Simulation summary

formula, symmetry, system, theory, remark, result, expt.
HfNbSi2C4, #156, -, HSE, -, mean density of states in a window of roughly ±0.2 eV centred on EF 0.304 states/eV per atom, -
Cu3Ag, #139, on the lattice of Cu3In, GGA-PBEsol, -, mean density of states in a window of roughly ±0.2 eV centred on EF 0.321 states/eV per atom, -
B3N2Sb, #42, -, rev-vdW-DF2, -, mean density of states in a window of roughly ±0.2 eV centred on EF 0.172 states/eV per atom, -
YCuO3, #167, "+1.6% biaxial strain in the (0001) plane, other dimensions held", HSE, -, mean density of states in a window of roughly ±0.2 eV centred on EF 0.175 states/eV per atom; E(ε) − E(0) 7.727 meV per atom; mean biaxial stress (tension positive) 6.996 GPa, -
Au7Cu2, #162, -, LDA, -, mean density of states in a window of roughly ±0.2 eV centred on EF 0.277 states/eV per atom, -
CuNi2AuIn2, Cmmm, +3% uniaxial strain along [001], r²SCAN, -, mean density of states in a window of roughly ±0.2 eV centred on EF 0.588 states/eV per atom; E(ε) − E(0) 7.273 meV per atom; uniaxial stress (tension positive) 4.604 GPa, -
WGe2, P6222, -, GGA-PBEsol, -, mean density of states in a window of roughly ±0.2 eV centred on EF 0.296 states/eV per atom; Voigt–Reuss–Hill shear modulus 106.0 GPa; Young's modulus (Voigt–Reuss–Hill average) 268.0 GPa; elastic stiffness constant C11 316.3 GPa; elastic stiffness constant C12 88.58 GPa; elastic stiffness constant C13 135.0 GPa, -
Y3Co2Sn3, #12, -1.5% biaxial strain in the (001) plane, r²SCAN, -, mean density of states in a window of roughly ±0.2 eV centred on EF 0.604 states/eV per atom; E(ε) − E(0) 5.750 meV per atom; mean biaxial stress (tension positive) -2.736 GPa, -
Cr3Al4, #139, -, r²SCAN, -, mean density of states in a window of roughly ±0.2 eV centred on EF 0.348 states/eV per atom; spin polarisation of the electronic states near the Fermi level -20.26 %; largest on-site spin moment 2.259 μB, -
epsilon1-Cu3Ge, -, -, MS-PBEl, -, mean density of states in a window of roughly ±0.2 eV centred on EF 0.270 states/eV per atom, -
ZrRuAs, #157, on the lattice of ZrRuP, GGA-PBEsol, -, mean density of states in a window of roughly ±0.2 eV centred on EF 0.614 states/eV per atom, -
NiCuAl2, #44, -, r²SCAN, -, mean density of states in a window of roughly ±0.2 eV centred on EF 0.388 states/eV per atom; Fermi velocity averaged over the Fermi surface 6.545 10⁵ m/s, -
La2PdNiBi2, #187, -, r²SCAN, -, mean density of states in a window of roughly ±0.2 eV centred on EF 0.498 states/eV per atom, -
Ta3W5, #155, -, TM, -, mean density of states in a window of roughly ±0.2 eV centred on EF 0.744 states/eV per atom, -
Ba2Cu6In, #164, on the lattice of Ba2Ag6In, HISS, -, mean density of states in a window of roughly ±0.2 eV centred on EF 0.428 states/eV per atom, -
Hf3Pb, #63, -, LAK, -, mean density of states in a window of roughly ±0.2 eV centred on EF 0.700 states/eV per atom, -
TaNbRu2Ir4, Pmm2, -, GGA-PBEsol, -, mean density of states in a window of roughly ±0.2 eV centred on EF 0.668 states/eV per atom, -
Nb5Pb, #65, "+1% biaxial strain in the (010) plane, other dimensions held", GGA-PBEsol, -, mean density of states in a window of roughly ±0.2 eV centred on EF 0.853 states/eV per atom; E(ε) − E(0) 4.243 meV per atom; mean biaxial stress (tension positive) 3.565 GPa, -
cubic Laves phase HoAl2, -, -, PBEsol+SOC, not the ground state, mean density of states in a window of roughly ±0.2 eV centred on EF 1.594 states/eV per atom; largest on-site spin moment 3.450 μB; largest single-atom μ_orb (magnitude) 3.761 μB, "ordered moment = 8.6 μB (for Ho, polarized neutron diffraction)"
ZrNiGe, #129, -, BLYP, -, mean density of states in a window of roughly ±0.2 eV centred on EF 0.508 states/eV per atom, -
TiRu2Pt, #123, -, PBEsol+SOC, -, mean density of states in a window of roughly ±0.2 eV centred on EF 1.032 states/eV per atom, -
ZnO, #221, -, LDA, -, mean density of states in a window of roughly ±0.2 eV centred on EF 0.262 states/eV per atom; Fermi velocity averaged over the Fermi surface 1.477 10⁵ m/s, -
Sc3ZnO, #63, -, vdW-DF2, -, mean density of states in a window of roughly ±0.2 eV centred on EF 0.646 states/eV per atom, -
Ta4Ir3, #191, on the lattice of Ta4Co3, v2-sregTM, -, mean density of states in a window of roughly ±0.2 eV centred on EF 0.725 states/eV per atom, -